Benchmark for Np(P2S6)2 (I41/a)

Volume: calculated: r²SCAN 25.14 Å³/atom | lab: 23.77 Å³/atom (100 K, diffraction)